MoSb (P-6m2, #187) | PBEsol | density of states within about 0.2 eV of the Fermi level 0.509 states/eV per atom | mean Fermi velocity 5.024 10⁵ m/s
NiAs-type nickel monoantimonide | TPSS | density of states within about 0.2 eV of the Fermi level 0.547 states/eV per atom | mean Fermi velocity 6.448 10⁵ m/s
K4RuIrO6 (C2) | PBEsol | net magnetic moment 0.12 μB/atom
CaSnO3 (Pm-3m), on the lattice of CaTiO3 | GW (G₀W₀@PBEsol) | calculated band gap 5.72 eV; vs experimental value: unstrained CaSnO3 (Pnma): optical gap 4.44 eV (at an unstated temperature)
ScV2N2Cl (P-6m2) | LDA | density of states within about 0.2 eV of the Fermi level 0.747 states/eV per atom
NbNiC (Pmma) | PBE | volume 10.9 Å³/atom
InAl4N5 (R3m) | SevenNet-0 (machine-learned potential) (remark: without LO-TO splitting) | highest zone-center phonon frequency 783 cm-1
ordered Sn0.25Ge0.75 (P6_3mc, #186), uniaxial strain ε = +1.5% along [0001] | r2SCAN | mean transverse strain -0.223 %
Pt3Se4Te2 (C2/m, #12), at 1 GPa | PBE | volume 22.6 Å³/atom
KHgSb (P6_3/mmc, #194) | PBEsol | volume 33.7 Å³/atom
Ta3Nb2VN6 (P3, #143), biaxially strained by -1.2% in the (0001) plane | r2SCAN | lattice constant a 5.109 Å | lattice constant c 5.762 Å | density 11.01 g/cm³ | mean distance to the nearest neighbour 2.054 Å | shortest distance from Nb to its first shell of neighbours 2.026 Å | longest distance from Nb to its first shell of neighbours 2.139 Å
TiW2 (Cmmm), +1.5% biaxial strain in the (001) plane | PBE | longest distance from Ti to its first shell of neighbours 3.221 Å | strain normal to the (001) plane -1.725 %